First-principles data

CaBiO2Cl (Cmcm) was studied in r²SCAN, where its electron effective mass equals 0.72 m₀.
Ge₄MoSi₄Ti₂W (C222) was studied in r²SCAN (remark: without LO-TO splitting), where its maximum zone-center phonon frequency (no LO-TO splitting) equals 398 cm^-1.
Within r²SCAN, Au₃Zn (Pm3̄m) is found to have a D_calc of 16.35 g/cm3, an average nearest-neighbor distance of 2.867 Å, a lattice parameter along the a axis of 4.055 Å and a ⟨d⟩ from the Zn site to its 12 NNs of 2.867 Å.
CsNdO₂ (R3̄m) (at a pressure of 4 GPa) was studied in vdW-DF2 (remark: without LO-TO splitting), where its maximum zone-center phonon frequency (no LO-TO splitting) equals 430 cm^-1.
Within rVV10, Se2PtS6 (C2/m) is found to have an electron effective mass of 0.32 m₀.
hP12-B₂W was studied in HISS, where its average DOS within approximately ±0.4 eV of the Fermi level equals 0.213 states/eV per atom.
CSc₅ (R3̄m) was studied in r²SCAN, where its lowest Γ-point phonon frequency excluding acoustic modes (imaginary reported as negative) equals 49.77 cm^-1.
Within SevenNet-0+D3(BJ) (machine-learned potential), Cd₄MgS₃Te₂ (R3m) is found to have an elastic constant C44 of 8.63 GPa, a polycrystalline Poisson's ratio ν (Hill average) of 0.392, a polycrystalline longitudinal sound velocity of 3.581 km/s, a speed of sound (shear waves, polycrystal) of 1.508 km/s and a ΘD (elastic) of 167.0 K.
Al2Te3 (Cc) (at 1.5 GPa) was studied in GGA-PBEsol, where its lowest Γ-point phonon frequency excluding acoustic modes (imaginary reported as negative) equals 40.74 cm^-1, its average high-frequency dielectric constant equals 9.274 and its long-wavelength index of refraction (isotropic average) equals 3.045.
Within vdW-DF3-opt2, Hf6Mo2WPd3 (Cmmm) is found to have an average DOS within approximately ±0.4 eV of the Fermi level of 0.681 states/eV per atom.
Within HSE, BaCaSi₄ (P3̄m1) is found to have a calculated energy band gap of 0.00 eV.
GaMnV (I4mm) (in the unit cell of VMnAl) was studied in r²SCAN, where its average DOS within approximately ±0.2 eV of the Fermi level equals 0.965 states/eV per atom and its average electron speed at the Fermi level equals 2.374 10⁵ m/s.
Within r²SCAN+D4, BiSbTe₃ (P2/m) is found to have a volume per atom of 34.2 Å³/atom.
AlB₄N₅ (I4̄m2) (at a pressure of 7.5 GPa) was studied in r²SCAN+D3(BJ)-ATM, where its calculated direct gap Eg,dir equals 4.304 eV.
MnNi (R3̄m) was studied in GGA-PBEsol, where its volume per atom equals 10.3 Å³/atom. When MnNi (P4/mmm) is measured, the volume is 11.89 Å³/atom (diffraction).
Within GGA-PBEsol, scheelite-type AgIO₄ is found to have a bulk elastic modulus of 59 GPa.